Pb4Cd3SeTe6 [P-1], point defect Na_Cd (site 2 of 2), 1/6 substitution | r2SCAN | lattice parameter a: 4.448 Å | cell length b: 7.732 Å | cell length c: 13.33 Å | average nearest-neighbor distance at the 6-coordinate dopant site: 3.194 Å | relative change in volume per atom: 0.346 %
α-PbO2 [Pbcn] | r2SCAN | lattice parameter a: 5.045 Å | cell length b: 5.949 Å | cell length c: 5.479 Å | theoretical density: 9.661 g cm⁻³ | average nearest-neighbour interatomic distance: 2.137 Å | smallest interatomic separation: 2.137 Å; vs expt.: a = 4.948, b = 5.951, c = 5.497 Å (diffraction, on the paper's own axes), density = 9.8 g/cm³ (α, columbite, X-ray density)
Ru2CoAl2 [I4/mmm] | r2SCAN | lattice parameter a: 3.080 Å | cell length c: 14.02 Å | theoretical density: 7.864 g cm⁻³ | average nearest-neighbour interatomic distance: 2.530 Å | smallest interatomic separation: 2.506 Å
Sc5SbBi4 [Immm] | r2SCAN | lattice parameter a: 4.230 Å | cell length b: 5.985 Å | cell length c: 21.17 Å